Sn7S5SeTe (R3m, No. 160)
functional: DFT-r2SCAN
density: 5.352 g/cm³
mean distance to the nearest neighbour: 2.824 Å
lattice constant a: 4.168 Å
lattice constant c: 74.11 Å
mean distance from the Sn site to its 6 nearest neighbours: 2.995 Å

Sn2In3Pd4Sb (P3m1, No. 156)
functional: DFT-r2SCAN
density: 8.778 g/cm³
mean distance to the nearest neighbour: 2.731 Å
lattice constant a: 4.283 Å
lattice constant c: 13.45 Å
mean distance from the Pd site to its 8 nearest neighbours: 2.779 Å

B2 GeTe
functional: DFT-r2SCAN
density: 6.762 g/cm³
mean distance to the nearest neighbour: 3.173 Å
lattice constant a: 3.664 Å
mean distance from the Ge site to its 8 nearest neighbours: 3.173 Å
measured: GeTe (R3m): density = 6.14 g/cm³

In2AgCu2Pd3 (R3m, No. 160)
functional: DFT-r2SCAN
density: 10.40 g/cm³
mean distance to the nearest neighbour: 2.701 Å
lattice constant a: 4.454 Å
lattice constant c: 21.86 Å
mean distance from the Cu site to its first shell of neighbours: 2.834 Å

Ni2CoIr3La18 (P-1, No. 2), pressurized to 6 GPa
functional: DFT-r2SCAN
density: 8.181 g/cm³
mean distance to the nearest neighbour: 2.705 Å
shortest distance from Ni to its first shell of neighbours: 2.698 Å
longest distance from Ni to its first shell of neighbours: 2.956 Å
change in volume: -20.42 %

Al4Cu3Ir (P4/mmm, No. 123)
functional: DFT-r2SCAN
density: 7.812 g/cm³
mean distance to the nearest neighbour: 2.560 Å
lattice constant a: 2.992 Å
lattice constant c: 11.65 Å
mean distance from the Ir site to its 8 nearest neighbours: 2.589 Å

CAl4Cl6O (R3m, No. 160), pressurized to 1 GPa
functional: r2SCAN+D3(BJ)
density: 1.970 g/cm³
mean distance to the nearest neighbour: 1.944 Å
mean distance from the Al site to its first shell of neighbours: 2.228 Å

CdGa4Sb4Se (Cm)
functional: DFT-HSE06
density: 5.493 g/cm³
mean distance to the nearest neighbour: 2.617 Å
lattice constant a: 7.514 Å
lattice constant b: 4.336 Å
lattice constant c: 17.94 Å
β of the conventional cell: 98.04 °

Au5Zn4Si (P4/mmm)
functional: DFT-r2SCAN
density: 13.35 g/cm³
mean distance to the nearest neighbour: 2.746 Å
lattice constant a: 3.296 Å
lattice constant c: 14.60 Å
mean distance from the Si site to its 14 nearest neighbours: 2.939 Å

Hg5Cd2S7 (R3m, No. 160)
functional: DFT-r2SCAN
density: 6.630 g/cm³
mean distance to the nearest neighbour: 2.562 Å
lattice constant a: 4.192 Å
lattice constant c: 71.70 Å
mean distance from the Hg site to its 4 nearest neighbours: 2.570 Å

C10H8ClNO2S (P-1, No. 2)
functional: HSE06+D3
density: 1.501 g/cm³
mean distance to the nearest neighbour: 1.189 Å
lattice constant a: 7.207 Å
lattice constant b: 8.654 Å
lattice constant c: 9.128 Å
mean distance from the Cl site to its first shell of neighbours: 1.725 Å

beta-PtTi
functional: DFT-r2SCAN
density: 12.75 g/cm³
mean distance to the nearest neighbour: 2.739 Å
lattice constant a: 3.163 Å
shortest distance from Pt to another atom: 2.739 Å
measured: a = 3.192 Å (diffraction)

Co3Al (Pm-3m, No. 221), -1.5% biaxial strain parallel to (001)
functional: DFT-PBEsol
density: 7.753 g/cm³
mean distance to the nearest neighbour: 2.456 Å
shortest distance from Co to its first shell of neighbours: 2.456 Å
longest distance from Co to its first shell of neighbours: 2.507 Å
strain normal to the (001) plane: 2.553 %

In5BAs4Sb2 (P3m1, No. 156)
functional: DFT-r2SCAN
density: 5.506 g/cm³
mean distance to the nearest neighbour: 2.557 Å
lattice constant a: 4.304 Å
lattice constant c: 21.20 Å
mean distance from the B site to its 4 nearest neighbours: 2.429 Å

TiCaSeO6 (P-31m, No. 162)
functional: DFT-r2SCAN
density: 3.839 g/cm³
mean distance to the nearest neighbour: 1.951 Å
lattice constant a: 5.080 Å
lattice constant c: 10.18 Å

Bi2SnBa2 (Ibam, No. 72)
functional: DFT-r2SCAN
density: 6.335 g/cm³
mean distance to the nearest neighbour: 3.323 Å
lattice constant a: 7.576 Å
lattice constant b: 14.87 Å
lattice constant c: 7.551 Å
mean distance from the Sn site to its 4 nearest neighbours: 3.159 Å